Calculated properties

crystal & space group & functional & result & measured \\
\hline
lithium manganese molybdenum oxide (LiMnMo2O8) & C2/m & r2SCAN+U & largest atomic magnetic moment 3.36 μ_B; magnetisation μ0M 0.00 T; ferromagnetic stabilization energy relative to the lowest competing magnetic order -2 meV per magnetic atom & - \\
Mn2SiO4 & I-42m & r2SCAN+U & largest atomic magnetic moment 4.10 μ_B; magnetisation μ0M 0.00 T; ferromagnetic stabilization energy relative to the lowest competing magnetic order -50.9 meV per magnetic atom & Mn2SiO4 (orthorhombic, Pnma): ordered moment = 5 μB (for Mn, 4.2 K) \\
sodium manganese iodide (NaMnI4) & Cc & DFT-r2SCAN & largest atomic magnetic moment 4.01 μ_B; magnetisation μ0M 0.20 T; ferromagnetic stabilization energy relative to the lowest competing magnetic order 5 meV per magnetic atom & - \\
iron oxide (Fe3O4) & I4_1/amd & r2SCAN+U & largest atomic magnetic moment 4.00 μ_B; magnetisation μ0M 0.91 T; ferromagnetic stabilization energy relative to the lowest competing magnetic order -104 meV per magnetic atom & Fe3O4 (Fd-3m): ordered moment = 3.82 μB (for Fe, A site, polarized neutron diffraction); Fe3O4 (spinel, Fd-3m): saturation magnetisation = 0.6 T (293 K) \\
iron nickel boride (FeNiB2) & I4_1md & DFT-r2SCAN & largest atomic magnetic moment 2.03 μ_B; magnetisation μ0M 0.00 T; Fermi-level spin polarization magnitude 0.0 %; ferromagnetic stabilization energy relative to the lowest competing magnetic order -59 meV per magnetic atom & - \\
NaO2 & Pnnm & DFT-PBE & largest atomic magnetic moment 0.32 μ_B; magnetisation μ0M 0.28 T; Fermi-level spin polarization magnitude 100 %; ferromagnetic stabilization energy relative to the lowest competing magnetic order 12 meV per magnetic atom & - \\
barium titanium fluoride (BaTiF5) & P2_12_12_1 & DFT-r2SCAN & largest atomic magnetic moment 0.68 μ_B; magnetisation μ0M 0.00 T; ferromagnetic stabilization energy relative to the lowest competing magnetic order -1 meV per magnetic atom & - \\
barium nickel tin oxide (Ba2NiSnO6) & Fm-3m & PBE+U & largest atomic magnetic moment 1.54 μ_B; magnetisation μ0M 0.00 T; Fermi-level spin polarization magnitude 99 %; ferromagnetic stabilization energy relative to the lowest competing magnetic order 142 meV per magnetic atom & - \\
niobium rhenium fluoride (NbReF8) & Cmmm & DFT-r2SCAN & largest atomic magnetic moment 1.34 μ_B; magnetisation μ0M 0.00 T; ferromagnetic stabilization energy relative to the lowest competing magnetic order -1 meV per magnetic atom & - \\
6H-BaFeO3 & P63/mmc & r2SCAN+U & largest atomic magnetic moment 3.80 μ_B; magnetisation μ0M 0.00 T; Fermi-level spin polarization magnitude 0.0 %; ferromagnetic stabilization energy relative to the lowest competing magnetic order -7 meV per magnetic atom & BaFeO3 (cubic perovskite, Pm-3m): saturation moment per atom = 0.7 μB (powder, in a saturating field, magnetisation) \\
chalcopyrite MnSiP2 & - & r2SCAN+rVV10 & largest atomic magnetic moment 3.91 μ_B; magnetisation μ0M 0.00 T; ferromagnetic stabilization energy relative to the lowest competing magnetic order -212 meV per magnetic atom & - \\
UPt3 intermetallic & P6_3/mmc & DFT-PBE & largest atomic magnetic moment 1.42 μ_B; magnetisation μ0M 0.25 T; Fermi-level spin polarization magnitude 71 %; ferromagnetic stabilization energy relative to the lowest competing magnetic order 13 meV per magnetic atom & ordered moment = 0.02 μB (for U, neutron scattering) \\
barium iron oxide (BaFe2O4) & R3 & r2SCAN+U & largest atomic magnetic moment 3.67 μ_B; magnetisation μ0M 0.00 T; ferromagnetic stabilization energy relative to the lowest competing magnetic order -349 meV per magnetic atom & BaFe2O4 (Cmc21): ordered moment = 4.58 μB (for Fe) \\
TaFe5Al2 intermetallic & I4_1md & DFT-r2SCAN & largest atomic magnetic moment 2.65 μ_B; magnetisation μ0M 0.00 T; Fermi-level spin polarization magnitude 0.0 %; ferromagnetic stabilization energy relative to the lowest competing magnetic order -29 meV per magnetic atom & - \\
KCoCl3 & Pnma & r2SCAN+U & largest atomic magnetic moment 2.66 μ_B; magnetisation μ0M 0.00 T; ferromagnetic stabilization energy relative to the lowest competing magnetic order -60 meV per magnetic atom & - \\
orthorhombic CoLa2O4 & - & DFT-r2SCAN & largest atomic magnetic moment 2.38 μ_B; magnetisation μ0M 0.00 T; ferromagnetic stabilization energy relative to the lowest competing magnetic order -103 meV per magnetic atom & ordered moment = 2.9 μB (for Co) \\
KYMn2Te4 & Cm & DFT-r2SCAN & largest atomic magnetic moment 4.42 μ_B; magnetisation μ0M 0.00 T; ferromagnetic stabilization energy relative to the lowest competing magnetic order -66 meV per magnetic atom & - \\
ZrMnAl2 intermetallic & P4/mmm & DFT-r2SCAN & largest atomic magnetic moment 3.31 μ_B; magnetisation μ0M 0.00 T; Fermi-level spin polarization magnitude 0.0 %; ferromagnetic stabilization energy relative to the lowest competing magnetic order -3 meV per magnetic atom & - \\
chromium osmium oxide (Cr3OsO8) & C2/m & DFT-r2SCAN & largest atomic magnetic moment 2.10 μ_B; magnetisation μ0M 0.00 T; Fermi-level spin polarization magnitude 0.0 %; ferromagnetic stabilization energy relative to the lowest competing magnetic order -46.1 meV per magnetic atom & - \\
SnVO4 & Cmmm & r2SCAN+U & largest atomic magnetic moment 0.83 μ_B; magnetisation μ0M 0.18 T; ferromagnetic stabilization energy relative to the lowest competing magnetic order 1 meV per magnetic atom & - \\
Zr2MnGa3 & P63/mmc & DFT-r2SCAN & largest atomic magnetic moment 3.52 μ_B; magnetisation μ0M 0.00 T; Fermi-level spin polarization magnitude 0.0 %; ferromagnetic stabilization energy relative to the lowest competing magnetic order -50 meV per magnetic atom & - \\
manganese cobalt arsenide (MnCoAs) & Pnma & DFT-r2SCAN & largest atomic magnetic moment 3.69 μ_B; magnetisation μ0M 0.90 T; Fermi-level spin polarization magnitude 7 %; ferromagnetic stabilization energy relative to the lowest competing magnetic order 31 meV per magnetic atom & - \\
Mn2RhTiO6 & P1 & r2SCAN+U & largest atomic magnetic moment 4.01 μ_B; magnetisation μ0M 0.00 T; ferromagnetic stabilization energy relative to the lowest competing magnetic order -4.7 meV per magnetic atom & - \\
GaMoO3 & R3c & r2SCAN+U & largest atomic magnetic moment 1.79 μ_B; magnetisation μ0M 0.64 T; ferromagnetic stabilization energy relative to the lowest competing magnetic order 1 meV per magnetic atom & - \\